CdZnSn2O6 in R3
functional: DFT (PBE)
elastic constant C33: 157.7 GPa
elastic constant C44: 18.27 GPa
hole mass (harmonic mean over directions): 2.750 m_e

Ge3C in P-4m2
functional: DFT (PBE)
elastic constant C33: 168.8 GPa
elastic constant C44: 79.02 GPa
Poisson's ratio (Hill average): 0.223
Vickers hardness (empirical estimate): 9.450 GPa
longitudinal speed of sound in a polycrystal: 5.689 km/s
transverse speed of sound in a polycrystal: 3.397 km/s

α-Mg3Bi2 in P-3m1
functional: DFT (r2SCAN)
elastic constant C33: 77.75 GPa
elastic constant C44: 14.04 GPa
Poisson's ratio (Hill average): 0.318
longitudinal speed of sound in a polycrystal: 3.297 km/s
transverse speed of sound in a polycrystal: 1.703 km/s
elastic Debye temperature: 187.2 K
measured: longitudinal speed of sound = 3.12 km/s (polycrystal, resonant ultrasound spectroscopy), transverse speed of sound = 1.522 km/s (polycrystal, resonant ultrasound spectroscopy), Debye temperature = 175 K (single crystal, calorimetric, T^3 term of low-temperature heat capacity)

ordered Mg0.5Zn0.5S in R3m
functional: DFT (PBEsol)
elastic constant C33: 117.3 GPa
elastic constant C44: 19.15 GPa
Poisson's ratio (Hill average): 0.340
longitudinal speed of sound in a polycrystal: 5.688 km/s
transverse speed of sound in a polycrystal: 2.799 km/s
elastic Debye temperature: 340.0 K

NiOsPt2 in P4/mmm
functional: DFT (PBEsol)
elastic constant C33: 468.2 GPa
elastic constant C44: 151.9 GPa
Drude plasma energy (mean over directions): 6.792 eV
Drude plasma energy (in the basal plane): 6.859 eV
Drude plasma energy (along c): 6.658 eV
resistivity times mean free path, ρλ (mean over directions): 5.029 10⁻¹⁶ Ω m²

ε-GaSe
functional: PBE+D3(BJ)
elastic constant C33: 34.48 GPa
elastic constant C44: 10.61 GPa
measured: C33 = 35.1 GPa (Brillouin scattering by Chiang et al.), C44 = 9 GPa (295 K, ultrasound)

YGa2N3 in P-3m1
functional: r2SCAN+rVV10
elastic constant C33: 425.7 GPa
elastic constant C44: 92.02 GPa
Poisson's ratio (Hill average): 0.305
longitudinal speed of sound in a polycrystal: 6.931 km/s
transverse speed of sound in a polycrystal: 3.670 km/s
elastic Debye temperature: 548.5 K

Br6PbSn in P312
functional: rev-vdW-DF2
elastic constant C33: 16.89 GPa
elastic constant C44: 1.27 GPa
Poisson's ratio (Hill average): 0.368

Hf2TiC3 in P-3m1
functional: DFT (PBE)
elastic constant C33: 461.6 GPa
elastic constant C44: 184.3 GPa
Drude plasma energy (mean over directions): 3.555 eV
Drude plasma energy (in the basal plane): 3.512 eV
Drude plasma energy (along c): 3.640 eV
resistivity times mean free path, ρλ (mean over directions): 25.71 10⁻¹⁶ Ω m²

CdI2-type Br2Mg
functional: PBE+D4
elastic constant C33: 21.13 GPa
elastic constant C44: 4.77 GPa
Poisson's ratio (Hill average): 0.261

InSc3N4 in P4/mmm
functional: DFT (PBE)
elastic constant C33: 316.4 GPa
elastic constant C44: 139.1 GPa
Poisson's ratio (Hill average): 0.219
longitudinal speed of sound in a polycrystal: 8.225 km/s
transverse speed of sound in a polycrystal: 4.932 km/s
elastic Debye temperature: 710.8 K

Ga2HgS4 in P-42m
functional: DFT (PBE)
elastic constant C33: 57.64 GPa
elastic constant C44: 25.11 GPa
Poisson's ratio (Hill average): 0.280
longitudinal speed of sound in a polycrystal: 3.913 km/s
transverse speed of sound in a polycrystal: 2.164 km/s
elastic Debye temperature: 250.2 K

Be3CaO4 in I-42m
functional: r2SCAN+rVV10
elastic constant C33: 143.5 GPa
elastic constant C44: 93.33 GPa
Poisson's ratio (Hill average): 0.322
longitudinal speed of sound in a polycrystal: 8.827 km/s
transverse speed of sound in a polycrystal: 4.520 km/s
elastic Debye temperature: 735.6 K

As2CaCd2 in P-3m1, keeping the CaCd2P2 lattice
functional: DFT (PBE)
elastic constant C33: 102.7 GPa
elastic constant C44: 33.72 GPa
Poisson's ratio (Hill average): 0.292
longitudinal speed of sound in a polycrystal: 4.406 km/s
transverse speed of sound in a polycrystal: 2.389 km/s
elastic Debye temperature: 279.9 K

HfSSe in P3m1
functional: optB88-vdW
elastic constant C33: 42.16 GPa
elastic constant C44: 11.21 GPa
Poisson's ratio (Hill average): 0.229

BaCd2P2 in P-3m1
functional: DFT (r2SCAN)
elastic constant C33: 99.66 GPa
elastic constant C44: 32.05 GPa
Poisson's ratio (Hill average): 0.242
longitudinal speed of sound in a polycrystal: 4.330 km/s
transverse speed of sound in a polycrystal: 2.525 km/s
elastic Debye temperature: 282.3 K

ordered AlAs0.5Sb0.5 in P3m1
functional: DFT (PBE)
elastic constant C33: 121.0 GPa
elastic constant C44: 26.18 GPa
Poisson's ratio (Hill average): 0.260
Vickers hardness (empirical estimate): 4.855 GPa
longitudinal speed of sound in a polycrystal: 5.050 km/s
transverse speed of sound in a polycrystal: 2.878 km/s

Ge4PbSi3 in P3m1
functional: GFN1-xTB (tight binding)
elastic constant C33: 104.1 GPa
elastic constant C44: 20.17 GPa

wurtzite InP in P63mc
functional: DFT (LDA)
elastic constant C33: 138.3 GPa
elastic constant C44: 27.58 GPa
Poisson's ratio (Hill average): 0.296
Vickers hardness (empirical estimate): 5.047 GPa
longitudinal speed of sound in a polycrystal: 4.869 km/s
transverse speed of sound in a polycrystal: 2.622 km/s
measured: InP (F-43m): Poisson's ratio = 0.36, Knoop hardness = 4.51 GPa, longitudinal speed of sound = 5.16 km/s; InP (zincblende, F-43m): transverse speed of sound = 3.1 km/s (300 K)

GeSi4C5 in I-4m2, on the lattice of PbSi4C5
functional: GFN1-xTB (tight binding)
elastic constant C33: 273.8 GPa
elastic constant C44: 148.9 GPa
Poisson's ratio (Hill average): 0.174
longitudinal speed of sound in a polycrystal: 9.671 km/s
transverse speed of sound in a polycrystal: 6.074 km/s
elastic Debye temperature: 863.2 K

S in P3121
functional: DFT (PBEsol)
elastic constant C33: 120.7 GPa
elastic constant C44: 7.51 GPa
Poisson's ratio (Hill average): 0.257
measured: S (amorphous, glassy): Poisson's ratio = 0.379 (273 K)

ordered Cd0.5Hg0.5S in P-4m2
functional: DFT (PBE)
elastic constant C33: 62.52 GPa
elastic constant C44: 24.16 GPa
Poisson's ratio (Hill average): 0.354
longitudinal speed of sound in a polycrystal: 3.532 km/s
transverse speed of sound in a polycrystal: 1.677 km/s
elastic Debye temperature: 187.6 K

Ag2AlGaO4 in P-3m1
functional: DFT (PBEsol)
elastic constant C33: 466.7 GPa
elastic constant C44: 17.32 GPa
Poisson's ratio (Hill average): 0.346

S2Ti in P-3m1, keeping the SnS2 lattice
functional: PBE+D3(BJ)
elastic constant C33: 5.37 GPa
elastic constant C44: 8.12 GPa
Poisson's ratio (Hill average): -0.024

BN in P-6m2
functional: GFN1-xTB (tight binding)
elastic constant C33: 9.90 GPa
elastic constant C44: 0.40 GPa

CuInS2 in P63/mmc
functional: DFT (PBE)
elastic constant C33: 197.0 GPa
elastic constant C44: 4.67 GPa
Poisson's ratio (Hill average): 0.384

CHf2Si in P4/mmm
functional: DFT (r2SCAN)
elastic constant C33: 354.3 GPa
elastic constant C44: 80.30 GPa
Poisson's ratio (Hill average): 0.231
longitudinal speed of sound in a polycrystal: 5.375 km/s
transverse speed of sound in a polycrystal: 3.178 km/s
elastic Debye temperature: 418.0 K

InGaSeTe in P-6m2
functional: PBE+D3(BJ)
elastic constant C33: 36.70 GPa
elastic constant C44: 9.00 GPa
Poisson's ratio (Hill average): 0.258

S4WZr in P-6m2
functional: GFN1-xTB (tight binding)
remark: doubtful: it relaxed to a cell whose proportions differ from the given one's by over 8%
elastic constant C33: 78.69 GPa
elastic constant C44: 9.02 GPa

C2CaO6Pb in R-3
functional: DFT (PBEsol)
elastic constant C33: 73.32 GPa
elastic constant C44: 28.23 GPa
Poisson's ratio (Hill average): 0.346
longitudinal speed of sound in a polycrystal: 4.883 km/s
transverse speed of sound in a polycrystal: 2.367 km/s
elastic Debye temperature: 334.0 K

LaN in P63mc, keeping the AcN lattice
functional: DFT (r2SCAN)
elastic constant C33: 63.58 GPa
elastic constant C44: 38.69 GPa
Poisson's ratio (Hill average): 0.303
longitudinal speed of sound in a polycrystal: 4.121 km/s
transverse speed of sound in a polycrystal: 2.189 km/s
elastic Debye temperature: 249.2 K
measured: unstrained LaN (B1, Fm-3m): Debye temperature = 300 K (calorimetric, computed per mole of metal atoms, not per mole of all atoms, low-temperature specific heat)

AlAsIn2P2 in P3m1
functional: DFT (PBEsol)
elastic constant C33: 130.3 GPa
elastic constant C44: 28.65 GPa
Poisson's ratio (Hill average): 0.290
Vickers hardness (empirical estimate): 5.019 GPa
longitudinal speed of sound in a polycrystal: 5.029 km/s
transverse speed of sound in a polycrystal: 2.736 km/s